Computed values

compound	space group	system	theory	remark	result	observed
sphalerite (zinc(II) sulfide)	-	-	DFT-PBEsol	-	theoretical band-gap energy 1.87 eV	band gap = 3.6 eV (β, 0 K)
GaB2N2P	P3m1	at 15 GPa	PET-OMat-S (machine-learned potential)	-	minimum optical phonon frequency ω_min at the Γ point (imaginary modes negative) 116.5 cm⁻¹	-
NbHf5N6	#12	under uniaxial strain of -2% in the [100] direction	DFT-PBEsol	-	theoretical band-gap energy 0.00 eV	-
AlB5N5Sb	#8	-	PBE+D3(BJ)	-	average volume per atom 13.4 Å3/atom	-
CdPb3S2Te2	#123	-	SCAN	doubtful	density of states within about 0.2 eV of the Fermi energy 0.099 states/eV per atom	-
Mo2VNbS8	#187	-	rVV10	-	density of states within about 0.4 eV of the Fermi energy 0.319 states/eV per atom; spin polarization around the Fermi energy -17.49 %; largest on-site spin moment 0.822 μB	-
Ni3PdCo3	#146	-	revPBE	-	density of states within about 0.2 eV of the Fermi energy 1.138 states/eV per atom; spin polarization around the Fermi energy -75.03 %; largest on-site spin moment 1.793 μB	-
ordered AlP0.5As0.5	#160	-	DFT-PBEsol	-	average volume per atom 21.7 Å3/atom	-
TaWS2Se2	Pm	-	PBE+D3(BJ)	-	average Ta-site bond length (6 nearest neighbors) 2.542 Å	-
Zn7S4Se3	#160	-0.8% isotropic strain within the (0001) plane	DFT-PBEsol	-	theoretical band-gap energy 1.37 eV	-
MgCd3S3Se	Pm	-	PET-MAD-S 1.6 (machine-learned potential)	-	average volume per atom 25.5 Å3/atom	-
SnSrS3	#160	-	GLLB-SC	-	electron effective mass m* 0.27 m₀	-
rock-salt silver monochloride	#225	-0.5% isotropic strain within the (001) plane	GW (G0W0 from LDA)	-	theoretical band-gap energy 2.30 eV	unstrained AgCl (Fm-3m): band gap = 3.2 eV (298 K)
Ni2PtFe	#187	under uniaxial strain of -2.4% in the [1-100] direction	AM05	-	density of states within about 0.2 eV of the Fermi energy 1.058 states/eV per atom; average Fermi velocity 3.002 10⁵ m/s; spin polarization around the Fermi energy -62.37 %; largest on-site spin moment 2.646 μB	-
NbIr2BiS8	#31	+2% isotropic strain within the (001) plane	PBE+D3(BJ)	-	average volume per atom 20.2 Å3/atom	-
Co2Si	P-62m	on the lattice of Pt2Si	DFT-PBEsol	-	⟨dNN⟩ 2.467 Å; mean first-shell distance ⟨R⟩ for the Co site 2.678 Å	-
Ti2N2O	#36	under uniaxial strain of -1% in the [100] direction	DFT-PBEsol	-	average volume per atom 16.2 Å3/atom	-
Hf2BiNaO6	#123	-	DFT-PBEsol	-	theoretical minimum direct energy gap 2.564 eV	-
CuAgEu2As2	#187	-	MACE-MPA-0 (machine-learned potential)	-	average volume per atom 23.1 Å3/atom	-
Ti2HfSr3O9	#123	-	DFT-PBEsol	-	electron effective mass m* 0.61 m₀	-
Cr3Si-type V3Ge	-	-1.5% isotropic strain within the (001) plane	DFT-PBEsol	-	theoretical band-gap energy 0.00 eV	unstrained V3Ge (A15, Pm-3n): band gap = 0 eV (a metal, no gap)
ordered Ga0.5Al0.5N	#156	-	DFT-PBEsol	-	theoretical minimum direct energy gap 2.839 eV	-
TiZr6GeO16	#5	-	DFT-r2SCAN	-	average volume per atom 11.1 Å3/atom	-
gallium monoarsenide	-	+1.5% isotropic strain within the (001) plane	SevenNet-0 (machine-learned potential)	-	average volume per atom 24.1 Å3/atom	unstrained GaAs (F-43m): volume = 22.59 Å³/atom (diffraction)
WS2	P63/mmc	+1.5% biaxial strain in the (0001) plane	GFN1-xTB (tight binding)	-	strain energy per atom 5.535 meV atom⁻¹; mean in-plane normal stress in the tension-positive convention 3.380 GPa	-
W3MoTe8	Pmm2	-	DFT-HSE06	-	theoretical minimum direct energy gap 1.195 eV	-
AlZnPdSc	#216	-	DFT-PBE	-	minimum optical phonon frequency ω_min at the Γ point (imaginary modes negative) 103.7 cm⁻¹	-
lanthanum diiodide	-	freestanding sheet, +3.2% equibiaxial in-plane strain	PW91	-	density of states within about 0.2 eV of the Fermi energy 0.494 states/eV per atom; strain energy per atom 21.50 meV atom⁻¹; mean in-plane stress (σxx + σyy)/2 (negative in compression) 1.773 N/m	-
ordered Ba0.5Sr0.5Hf0.5Ti0.5O3	#129	-	DFT-PBE	doubtful	electron effective mass m* 0.71 m₀	-
SnAl3IrMn3	#187	-	DFT-r2SCAN	-	net magnetization 1.24 μB per atom	-
Zr6Ba2BCl17	#87	-	DFT-PBEsol	-	average volume per atom 25.1 Å3/atom	volume = 25.01 Å³/atom (diffraction)
GaBPSb	#156	-	DFT (LDA)	-	bulk modulus B0 97 GPa	-